DFT results

Sc7BN8 (space group Cmmm); LDA; density: 4.376 g/cm³; mean distance to the nearest neighbour: 2.122 Å; lattice constant a: 6.131 Å; lattice constant b: 17.70 Å; lattice constant c: 3.059 Å; mean distance from the B site to its 6 nearest neighbours: 2.079 Å
BaCr2SnO6 (space group P4/mmm); GGA-PBEsol; density: 6.681 g/cm³; mean distance to the nearest neighbour: 2.062 Å; lattice constant a: 3.874 Å; lattice constant c: 7.553 Å; mean distance from the Cr site to its 6 nearest neighbours: 1.921 Å
Co (space group Fm-3m), alternating spin-up and spin-down (001) planes; r²SCAN; density: 8.837 g/cm³; mean distance to the nearest neighbour: 2.365 Å [measured: Co (β, Fm-3m): density 8.7 g/cm³ (293 K)]
Hf4SSe5Te2 (space group P3m1); PBE+D3(BJ); density: 7.763 g/cm³; mean distance to the nearest neighbour: 2.677 Å; lattice constant a: 3.726 Å; lattice constant c: 24.84 Å; mean distance from the Hf site to its 6 nearest neighbours: 2.702 Å
MgZn2Se3 (space group Immm); GGA-PBEsol; density: 5.708 g/cm³; mean distance to the nearest neighbour: 2.634 Å; lattice constant a: 3.769 Å; lattice constant b: 5.345 Å; lattice constant c: 11.32 Å; mean distance from the Zn site to its 6 nearest neighbours: 2.652 Å
HgS (space group P3_221); GGA-PBE; density: 6.880 g/cm³; mean distance to the nearest neighbour: 2.373 Å; lattice constant a: 4.464 Å; lattice constant c: 9.760 Å; mean distance from the S site to its 2 nearest neighbours: 2.373 Å [measured: density 8.1 g/cm³ (alpha, 298 K), a = 4.145, c = 9.496 Å]
InGaAlP3 (space group Cm); GGA-PBE; density: 3.727 g/cm³; mean distance to the nearest neighbour: 2.412 Å; lattice constant a: 14.79 Å; lattice constant b: 3.987 Å; lattice constant c: 9.558 Å; β of the conventional cell: 105.7 °
Fe3TlSe3 (space group P6_3/m); GGA-PBE; density: 6.948 g/cm³; mean distance to the nearest neighbour: 2.568 Å; lattice constant a: 8.951 Å; lattice constant c: 4.195 Å; mean distance from the Se site to its 4 nearest neighbours: 2.467 Å
L12 PdCu3 (space group Pm-3m), started as Pm-3m; GGA-PBE; density: 9.564 g/cm³; mean distance to the nearest neighbour: 2.632 Å; lattice constant a: 3.722 Å; shortest distance from Pd to another atom: 2.632 Å [measured: a = 3.662 Å (α', ordered Cu3Au type)]
Li2Na3Ag3Se4 (space group Cm); GGA-PBE; density: 4.132 g/cm³; mean distance to the nearest neighbour: 2.681 Å; lattice constant a: 15.39 Å; lattice constant b: 4.310 Å; lattice constant c: 9.258 Å; β of the conventional cell: 109.0 °
AuPdIn (space group F-43m); GGA-PBEsol; density: 11.34 g/cm³; mean distance to the nearest neighbour: 2.709 Å; lattice constant a: 6.257 Å; mean distance from the Pd site to its 4 nearest neighbours: 2.709 Å
SiC (space group P6_3/mmc); GGA-PBE; density: 3.901 g/cm³; mean distance to the nearest neighbour: 2.044 Å; lattice constant a: 2.876 Å; lattice constant c: 4.764 Å; shortest distance from Si to another atom: 2.044 Å [measured: SiC (6H, P63mc): density 3210 kg/m³ (300 K)]
CsLuHf2O6 (space group Pmm2); GGA-PBEsol; density: 8.577 g/cm³; mean distance to the nearest neighbour: 2.093 Å; lattice constant a: 3.684 Å; lattice constant b: 7.892 Å; lattice constant c: 5.066 Å; mean distance from the Cs site to its 20 nearest neighbours: 3.413 Å
WTiS2Te2 (space group P-6m2); PBE+D3(BJ); density: 7.410 g/cm³; mean distance to the nearest neighbour: 2.600 Å; lattice constant a: 3.260 Å; lattice constant c: 13.42 Å; mean distance from the Ti site to its 6 nearest neighbours: 2.769 Å
ScGaN2 (space group P3m1); GGA-PBEsol; density: 4.633 g/cm³; mean distance to the nearest neighbour: 1.984 Å; lattice constant a: 3.359 Å; lattice constant c: 5.236 Å; mean distance from the Sc site to its 4 nearest neighbours: 2.060 Å
S (space group P3_121); GGA-PBEsol; density: 2.136 g/cm³; mean distance to the nearest neighbour: 2.069 Å; lattice constant a: 4.436 Å; lattice constant c: 4.387 Å; mean distance from the S site to its 2 nearest neighbours: 2.069 Å [measured: S (Fddd): density 2.1 g/cm³ (293 K)]
Sr2WReO6 (space group Fm-3m); GGA-PBEsol; density: 8.549 g/cm³; mean distance to the nearest neighbour: 2.131 Å; lattice constant a: 7.928 Å; mean distance from the W site to its 6 nearest neighbours: 1.957 Å
B2 CoAl (space group Pm-3m); LDA; density: 6.554 g/cm³; mean distance to the nearest neighbour: 2.418 Å; lattice constant a: 2.792 Å; mean distance from the Co site to its 8 nearest neighbours: 2.418 Å [measured: density 6.07 g/cm³ (pycnometric), a = 2.86 Å (CsCl type)]
Bi2SeTe2 (space group R-3m); PBE+D3(BJ); density: 7.879 g/cm³; mean distance to the nearest neighbour: 3.058 Å; lattice constant a: 4.299 Å; lattice constant c: 29.72 Å; mean distance from the Bi site to its 6 nearest neighbours: 3.068 Å [measured: density 8.08 g/cm³ (kawazulite, calculated from X-ray cell), a = 4.28, c = 29.86 Å]
HfTiNi6 (space group P-6m2); GGA-PBEsol; density: 10.14 g/cm³; mean distance to the nearest neighbour: 2.479 Å; lattice constant a: 5.120 Å; lattice constant c: 4.174 Å; mean distance from the Ti site to its 12 nearest neighbours: 2.572 Å
W2CuAl5 (space group P4/mmm); GGA-PBE; density: 7.949 g/cm³; mean distance to the nearest neighbour: 2.677 Å; lattice constant a: 3.786 Å; lattice constant c: 8.251 Å; mean distance from the W site to its 12 nearest neighbours: 2.759 Å
InGa2AlSb4 (space group P1), P1 order with 56% unlike pairs; r²SCAN; density: 5.220 g/cm³; mean distance to the nearest neighbour: 2.680 Å; lattice constant a: 8.844 Å; lattice constant b: 9.882 Å; lattice constant c: 9.890 Å
NiAl2O4 (space group Fd-3m), uniaxial strain ε = -1.5% along [110]; GGA-PBEsol; density: 4.485 g/cm³; mean distance to the nearest neighbour: 1.912 Å; shortest distance from O to its first shell of neighbours: 1.905 Å; longest distance from O to its first shell of neighbours: 1.939 Å; mean transverse strain: 0.523 % [measured: unstrained NiAl2O4 (spinel, Fd-3m): density 4.5 g/cm³ (X-ray density)]
HfCu (space group Pm-3m); GGA-PBEsol; density: 12.36 g/cm³; mean distance to the nearest neighbour: 2.764 Å; lattice constant a: 3.191 Å; shortest distance from Cu to another atom: 2.764 Å
Sc2Ni2Sn (space group P4/mbm); GGA-PBE; density: 6.285 g/cm³; mean distance to the nearest neighbour: 2.630 Å; lattice constant a: 7.115 Å; lattice constant c: 3.403 Å; mean distance from the Sc site to its 6 nearest neighbours: 2.705 Å [measured: a = 7.093, c = 3.38 Å (diffraction)]
TiSe (space group Pm-3m); GGA-PBEsol; density: 6.696 g/cm³; mean distance to the nearest neighbour: 2.734 Å; lattice constant a: 3.157 Å; mean distance from the Se site to its 2 nearest neighbours: 2.734 Å
rutile-type WO2; LDA; density: 11.03 g/cm³; lattice constant a: 4.939 Å; lattice constant c: 2.665 Å; mean distance from the W site to its 6 nearest neighbours: 2.008 Å [measured: WO2 (monoclinic, P21/c): density 10.8 g/cm³ (298 K)]
HfC (space group P6_3mc); GGA-PBEsol; density: 11.05 g/cm³; mean distance to the nearest neighbour: 2.182 Å; lattice constant a: 3.781 Å; lattice constant c: 9.249 Å; mean distance from the Hf site to its 4 nearest neighbours: 2.207 Å [measured: HfC (cubic, Fm-3m): density 12.7 g/cm³]
Pt5S3Se7 (space group Cm); PBE+D3(BJ); density: 9.427 g/cm³; mean distance to the nearest neighbour: 2.462 Å; lattice constant a: 20.16 Å; lattice constant b: 3.713 Å; lattice constant c: 8.058 Å; β of the conventional cell: 108.4 °
HfSnO4 (space group P-42_1m); GGA-PBE; density: 7.879 g/cm³; mean distance to the nearest neighbour: 2.090 Å; lattice constant a: 4.845 Å; lattice constant c: 6.485 Å; mean distance from the Sn site to its 6 nearest neighbours: 2.100 Å
Al5P4Sb (space group Imm2); GGA-PBE; density: 2.815 g/cm³; mean distance to the nearest neighbour: 2.412 Å; lattice constant a: 3.990 Å; lattice constant b: 19.98 Å; lattice constant c: 5.631 Å; mean distance from the Al site to its 4 nearest neighbours: 2.447 Å
LiV2O4 (space group Fd-3m), Imma symmetry before relaxation; GGA-PBE; density: 4.063 g/cm³; mean distance to the nearest neighbour: 1.951 Å; lattice constant a: 8.267 Å; shortest distance from V to another atom: 1.986 Å [measured: a = 8.22 Å (spinel)]